Computed values

TiGeO4 [Cmmm], +1.6% biaxial strain in the (001) plane by GGA-PBE -> total energy per atom referenced to zero strain 4.889 meV per atom, mean biaxial stress (tension positive) 4.970 GPa
Cd4S2SeTe [Cm], -3% equibiaxial strain in (001), other strain components zero by HSE06@PBE -> calculated energy band gap 1.24 eV
SiO2 [P6422] by GGA-PBEsol -> mean atomic volume 13.9 A^3/atom [experiment: volume = 13.23 Å³/atom (diffraction)]
TiSrO3 [P63/mmc] by GGA-PBEsol -> lattice parameter a 5.549 angstrom, c-axis lattice parameter 13.69 angstrom, density 5.005 g/cm³, average nearest-neighbor distance ⟨d_NN⟩ 2.074 angstrom, minimum distance from Ti to its nearest neighbors 1.894 angstrom, maximum first-shell bond length around titanium 2.004 angstrom [experiment: TiSrO3 (isometric, Pm-3m): density = 5.13 g/cm³ (single crystal)]
Al4Cu3Ti7 [P4mm], ε_biax = -3% in the (001) plane by EAM (force field) -> total energy per atom referenced to zero strain 6.225 meV per atom, mean biaxial stress (tension positive) -2.319 GPa
α-WO3 [P4/nmm] by GGA-PBEsol (remark: doubtful: it includes the strain energy of another functional's geometry) -> formation energy per atom -2.18 eV/atom [experiment: WO3 (monoclinic, P21/c): formation enthalpy = -842.7 kJ/mol (298 K)]
Al6CuRu5 [Cmmm] by GGA-PBE (remark: doubtful: it includes the strain energy of another functional's geometry) -> formation energy per atom -0.63 eV/atom
Sn11ZnNi2Co2 [P2/m] by GGA-PBE -> maximum local spin moment 0.000 μ_B
Ru2RhCoAl4 [P4/mmm] by GGA-PBE -> formation energy per atom -0.75 eV/atom
MoW2Nb [Pmmm] by GGA-PBE -> electronic DOS in a window of about ±0.2 eV centered on the Fermi energy 0.413 states/eV per atom, Fermi-surface average of v_F 7.719 10⁵ m/s
ordered Si1.5Ge0.5C [P3m1], 1.5 GPa by GGA-PBEsol (remark: doubtful: the cell's symmetry or starting geometry may have kept it from a lower structure) -> minimum distance from Si to its nearest neighbors 1.867 angstrom
ordered Cd0.2Zn0.8Se [I-4m2], +1.6% [110] uniaxial strain, lateral dimensions fixed by Stillinger-Weber (force field) -> total energy per atom referenced to zero strain 1.817 meV per atom, uniaxial stress (+ tensile, − compressive) 1.540 GPa
SnZrPb2O6 [P4/mmm], 8 GPa by TPSS -> m_h* (harmonic average over directions) 0.470 m_e
CoSrF5 [C2/c] by PBE+U -> lattice parameter a 9.390 angstrom, unit-cell parameter b 6.753 angstrom, c-axis lattice parameter 7.925 angstrom, β angle of the conventional unit cell 114.9 degrees
NbYO4 [P-4m2], 3 GPa by GGA-PBEsol -> ΔV/V_0 -1.619 %
WMo7N8 [Cm] by r2SCAN meta-GGA -> electronic DOS in a window of about ±0.4 eV centered on the Fermi energy 0.377 states/eV per atom
rhombohedral BiBa2SbO6, ε_biax = +1.6% in the (10-10) plane by WC (remark: without LO-TO splitting) -> ω_max(Γ) 626 cm^-1
D03 Fe3Si by GGA-PBE -> formation energy per atom -0.30 eV/atom [experiment: formation enthalpy = -93.8 kJ/mol (298 K)]
CrBr2 [C2/m] by DFT-LDA (remark: not the ground state) -> maximum local spin moment 3.389 μ_B
AlB2-type CrB2, 8 GPa by GGA-PBE -> ΔV/V_0 -3.195 %
CdHF [F-43m] by PBE+rVV10L -> calculated energy band gap 2.13 eV
ScNbP2I2 [Pm] by PBE+D3(BJ) -> mean distance between the iodine site and the 3 closest atoms 2.974 angstrom
TaLaO4 [P2/c], +0.5% strain applied along the [001] axis by WC -> effective mass of electrons 1.58 m_e
ordered Ta0.4Nb0.6N [Immm] by r2SCAN meta-GGA -> mean atomic volume 10.7 A^3/atom
WTe3O12 [Pmm2] by r²SCAN+rVV10 -> formation energy per atom -1.04 eV/atom
ZnPbSe2 [Cm] by r²SCAN+rVV10 -> calculated energy band gap 0.86 eV
MgZn3O4 [R3m], -0.5% biaxial strain in the (10-10) plane by GGA-PBE -> c-axis lattice parameter 31.79 angstrom, density 4.809 g/cm³, average nearest-neighbor distance ⟨d_NN⟩ 1.994 angstrom, minimum distance from Mg to its nearest neighbors 1.983 angstrom, maximum first-shell bond length around magnesium 1.987 angstrom, out-of-plane strain normal to (10-10) 0.511 %
ordered W0.5Mo0.5Te2 [Pmn21] by HSE06 hybrid DFT -> calculated energy band gap 0.00 eV
WSSe [Cm] by GFN1-xTB (tight binding) -> calculated energy band gap 1.50 eV [experiment: WSSe (P3m1): optical gap = 1.89 eV (film, 1 layer, 4 K, reflectance contrast and photoluminescence)]
Zr2PbBaO6 [Amm2], 12 GPa by HSE06@PBE -> calculated minimum direct band gap 5.287 eV
ordered Hf0.5Ti0.5O2 [Pmn21], +3% strain applied along the [010] axis by GGA-PBEsol -> calculated minimum direct band gap 3.493 eV
PdCoFe [P3m1] by GGA-PBEsol -> mean atomic volume 12.3 A^3/atom